{"formula": "(100) Mg2Cd2HgTeSe4 surface", "sg": "C2", "case": "14.5 Å film", "xc": "HSE06@PBE", "remark": "doubtful: the cells may differ in a second way, such as a distortion that only some of them made, so their differences needn't come from the stated change", "E_vac − E_CBM [eV]": 4.41}
{"formula": "(001) rock salt ScSb surface", "sg": "Fm-3m", "case": "8.8 Å film", "xc": "RPBE", "work function φ [eV]": 4.00}
{"formula": "(11-20) wurtzite AlP surface", "case": "9.7 Å film", "xc": "DFT-PBEsol", "surface formation energy [J/m^2]": 0.90}
{"formula": "WGeSi", "sg": "Amm2", "xc": "DFT-PBE", "remark": "doubtful: it includes the strain energy of another functional's geometry", "enthalpy of formation [eV per atom]": -0.07}
{"formula": "NiZnGaBi", "sg": "P3m1", "case": "(11-20) surface, 4.1 Å film", "xc": "DFT (LDA)", "surface formation energy [J/m^2]": 0.88}
{"formula": "(100) Ta2WMo2 surface", "sg": "C2/m", "case": "19.4 Å film", "xc": "DFT-PBEsol", "work function φ [eV]": 4.06}
{"formula": "WMoO6", "sg": "P4mm", "case": "neutral W vacancy (V_W), 32-atom cell", "xc": "DFT-r2SCAN", "calculated largest eigenvalue gap in the neighborhood of the Fermi level [eV]": 1.297, "calculated energy gap between occupied and unoccupied states [eV]": 0.000}
{"formula": "Al6P5As", "sg": "P3m1", "case": "neutral Al vacancy (V_Al) (site 5 of 6), 36-atom cell", "xc": "DFT-PBEsol", "remark": "doubtful: the moment doesn't fit the electron count, so bands are partly filled on this k-mesh", "calculated largest eigenvalue gap in the neighborhood of the Fermi level [eV]": 0.792, "calculated energy gap between occupied and unoccupied states [eV]": 0.000}
{"formula": "AlGa2As3", "sg": "I-4m2", "xc": "HSEsol", "calculated largest eigenvalue gap in the neighborhood of the Fermi level [eV]": 1.468, "calculated energy gap between occupied and unoccupied states [eV]": 1.468}
{"formula": "Ta3V2C5", "sg": "Immm", "xc": "DFT-PBE", "calculated bandgap [eV]": 0.00}
{"formula": "PtPb4", "sg": "P4/nbm", "case": "(101) surface, 8.9 Å film", "xc": "DFT-PBE", "work function φ [eV]": 3.84}
{"formula": "FeB-type YNi", "sg": "Pnma", "case": "(010) surface, 8.1 Å film", "xc": "DFT-PBE", "calculated bandgap [eV]": 0.00}
{"formula": "(001) monoclinic ZrO2 surface", "case": "5.2 Å film", "xc": "HSE06@PBE", "calculated bandgap [eV]": 5.86, "experiment": "bulk ZrO2 (P21/c): band gap = 5.5 eV"}
{"formula": "MgZnAsCl", "sg": "P3m1", "xc": "PBE+D3(BJ)", "remark": "doubtful", "single-crystal elastic constant C44 [GPa]": 8.07, "polycrystalline Poisson's ratio ν (Hill average)": 0.356}
{"formula": "(110) rutile HfO2 surface", "sg": "P4_2/mnm", "case": "6.8 Å film", "xc": "DFT (LDA)", "VBM depth below vacuum [eV]": 7.83}
{"formula": "LuAlO3", "sg": "R-3c", "xc": "DFT-PBEsol", "highest Γ-point phonon frequency of the simulation cell [1/cm]": 772.6}